First-principles data

monoclinic Tl2Cu6Se3S (#8) was studied in r2SCAN, where its formation energy equals -0.25 eV per atom.
Within PBEsol, Sc3GeSe2 (Immm) is found to have an incompressibility of 86 GPa.
Within r2SCAN, tetragonal Ca2RuN2 (#139) is found to have a mean atomic volume of 16.1 Å^3/atom.
Within r2SCAN, Ti3RePt2 (P4/mmm) is found to have a density of electronic states g(E) within roughly 0.2 eV on either side of the Fermi level of 0.864 states/eV per atom.
Within vdW-DF-C09, tetragonal Ba3Sc2Cu2O5S2 (#139) (-2.25% uniaxial strain along [001], other dimensions held) is found to have a calculated bandgap energy of 1.87 eV. Experiment gives unstrained Ba3Sc2Cu2O5S2 (I4/mmm) a band gap of 3.27 eV (powder, diffuse reflectance).
Within r2SCAN, PbCdSn2Sb4 (I-4) is found to have a mass density of 5.704 g/cm3, an average nearest-neighbor distance of 2.879 Å, a lattice parameter a of 6.817 Å, a c-axis lattice parameter of 13.08 Å and an average distance from the Pb site to its 4 nearest neighbors of 3.076 Å.
TaTiC (Cm) was studied in PBEsol, where its ρ(300 K) equals 106.0 μΩ cm.
Within r2SCAN+D3(BJ), K2GeBr4 (C2/m) (-1% biaxial strain in the (001) plane) is found to have an orientationally averaged electronic relative permittivity εr,∞ of 3.768 and a static refractive index n(0) averaged over directions of 1.941.
rhombohedral Pb4SnS4Se (#166) (-1% biaxial strain in the (0001) plane) was studied in PBEsol, where its calculated bandgap energy equals 0.00 eV.
Within HSE06, rhombohedral CaZnGe2 (#166) is found to have a calculated bandgap energy of 0.00 eV.
Within HSE06, rhombohedral Ti2Ta3 (#166) (remark: doubtful: it includes the strain energy of another functional's geometry) is found to have a formation energy of 0.10 eV per atom.
PdPtH6 (R-3) was studied in HSE06, where its density of electronic states g(E) within roughly 0.2 eV on either side of the Fermi level equals 0.107 states/eV per atom.
monoclinic CsInBr2 (#15) was studied in PET-OMat-S (machine-learned potential) (remark: doubtful: it relaxed to a cell whose proportions differ from the given one's by over 8%), where its lowest zone-center optical phonon frequency (negative if imaginary) equals 24.40 1/cm.
tetragonal Be2SnGeP4 (#82) was studied in PET-OMAD-S (machine-learned potential), where its formation energy equals -0.25 eV per atom.
Within PBEsol+DMFT, rhombohedral Y2PdZnO6 (#148) is found to have a maximum long-time d-shell magnetic moment in the paramagnetic phase of 0.016 μB and a largest equal-time local magnetic moment of any d shell of 1.103 μB.
Within optB88-vdW, orthorhombic Rb2K2SeS (#31) (remark: doubtful: it includes the strain energy of another functional's geometry) is found to have a formation energy of -1.24 eV per atom.
SnGe2O6 (Ima2) was studied in HISS, where its calculated minimum vertical band gap equals 5.475 eV and its direction-averaged hole mass mh (harmonic mean) equals 4.136 m0.
Within PBEsol, tetragonal MgCu2HfTe4 (#121) is found to have a formation energy of -0.34 eV per atom.
monoclinic Ge5S2Te3 (#8) was studied in B3LYP, where its calculated bandgap energy equals 1.25 eV.
Within HSE06, tetragonal MgInI2Cl (#123) is found to have a lattice parameter a of 5.890 Å, a c-axis lattice parameter of 4.800 Å, a mass density of 4.272 g/cm3, an average nearest-neighbor distance of 2.898 Å and an average distance between I and its 2 nearest neighbours of 2.945 Å.
hexagonal SrZnSi (#194) was studied in TM, where its density of electronic states g(E) within roughly 0.2 eV on either side of the Fermi level equals 0.238 states/eV per atom.
monoclinic Sn3Ge (#12) was studied in HSE06, where its calculated bandgap energy equals 0.00 eV.
orthorhombic TaNb3AsBi3 (#25) (-1.2% uniaxial strain along [010]) was studied in r2SCAN+SOC, where its density of electronic states g(E) within roughly 0.2 eV on either side of the Fermi level equals 0.255 states/eV per atom.
Within PET-OMAD-S+D3(BJ) (machine-learned potential), CsRbIn2Cl6 (Cm) is found to have an incompressibility of 10 GPa.